With DFT-PBEsol, we obtain for a (10-10)-oriented hcp Y surface (film 9.3 angstroms in thickness) a surface energy of 1.08 J/m².

Experiment gives HfSiO4 (I41/amd) a volume of 10.73 Å³/atom (diffraction). Calculations on HfSiO4 in I41/amd with PET-OMat-S (machine-learned potential) yield a volume of 11.0 Å³ per atom.